We ran PET-OMat-S (machine-learned potential) on RuCoNi2 [R-3m] and found that its cell volume per atom is 11.8 Å³/atom.
Experiment gives RhTi (P4/mmm) a volume of 14.60 Å³/atom (diffraction). When RhTi [Cmcm] is calculated with GGA-PBEsol, the cell volume per atom is 14.8 Å³/atom.
When Co2MoSi3 [R3m] is calculated with GGA-PBEsol, the cell volume per atom is 13.2 Å³/atom.
When MnFeAl [P4/nmm] is calculated with GGA-PBEsol, the cell volume per atom is 11.4 Å³/atom.
As measured, Zr3N4 (I-43d) has a volume of 10.94 Å³/atom (diffraction). We ran r²SCAN on Zr3N4 [R-3m] and found that its cell volume per atom is 12.3 Å³/atom.
We ran HSE on LuNaSe2 [R-3m] and found that its cell volume per atom is 24.8 Å³/atom.
In experiments on Ca3OSi (Pnma), the volume is 20.98 Å³/atom (diffraction). When cubic inverse perovskite Ca3OSi is calculated with AM05, the cell volume per atom is 20.4 Å³/atom.
When IrMn2Si [F-43m] is calculated with GGA-PBEsol, the cell volume per atom is 12.0 Å³/atom.